{"formula": "4H-silicon carbide", "xc": "r2SCAN+rVV10", "remark": "doubtful: it includes the strain energy of another functional's geometry", "enthalpy of formation [eV atom⁻¹]": -0.4, "observed": "formation enthalpy = -66.6 kJ/mol (4H)"}
{"formula": "RuCoAl2", "sg": "Fm-3m, no. 225", "xc": "PW91", "near-Fermi-level density of states (DOS, window half-width ≈ 0.2 eV) [states/eV per atom]": 0.509, "mean Fermi velocity ⟨vF⟩ [10⁵ m/s]": 4.714}
{"formula": "Ti3NbCo8", "sg": "R3m, no. 160", "xc": "SevenNet-l3i5 (machine-learned potential)", "elastic stiffness c44 [GPa]": 56.25, "Poisson's ratio (Hill)": 0.346, "polycrystalline longitudinal sound velocity [km s⁻¹]": 5.818, "polycrystalline shear wave velocity [km s⁻¹]": 2.820, "θD^el [K]": 407.9}
{"formula": "Cu2S", "sg": "Pn-3m", "case": "-3% biaxial strain in the (001) plane", "xc": "GGA-PBEsol", "elastic strain energy [meV per atom]": 0.559, "average in-plane stress (tensile positive) [GPa]": -0.111}
{"formula": "iron phosphorus trisulfide", "sg": "C2/m, no. 12", "xc": "r2SCAN+rVV10", "remark": "not the ground state", "highest spin magnetic moment among all atomic sites [μB]": 3.423, "observed": "ordered moment = 4.52 μB (monoclinic layered, single crystal, for Fe, 2 K, single-crystal neutron diffraction)"}
{"formula": "Lu2MoN2O2", "sg": "P-6m2, no. 187", "case": "pressure: 2.5 GPa", "xc": "GGA-PBE", "remark": "doubtful", "DOS spin polarization near EF [%]": -21.79}
{"formula": "LuIn2Al", "sg": "P4/mmm", "xc": "GGA-PBE", "enthalpy of formation [eV atom⁻¹]": -0.3}
{"formula": "C14 Laves phase NbFe2", "sg": "P63/mmc", "case": "no spin", "xc": "GGA-PBE", "near-Fermi-level density of states (DOS, window half-width ≈ 0.4 eV) [states/eV per atom]": 1.504, "E − EFM (reference started ferromagnetic) [meV per Fe atom]": 19.17}
{"formula": "niobium phosphide", "sg": "P-6m2, no. 187", "xc": "GGA-PBE", "mean Fermi velocity ⟨vF⟩ [10⁵ m/s]": 3.202}
{"formula": "MgCu2VO4", "sg": "P-6m2, no. 187", "xc": "r2SCAN meta-GGA", "remark": "doubtful", "near-Fermi-level density of states (DOS, window half-width ≈ 0.2 eV) [states/eV per atom]": 0.169}
{"formula": "GeCu2O4", "sg": "I-42m", "xc": "GGA-PBE", "enthalpy of formation [eV atom⁻¹]": -0.9}
{"formula": "aluminum nitride", "xc": "HSE06@PBE", "calculated smallest direct gap [eV]": 5.722, "observed": "band gap = 6.28 eV (hexagonal, 0 K)"}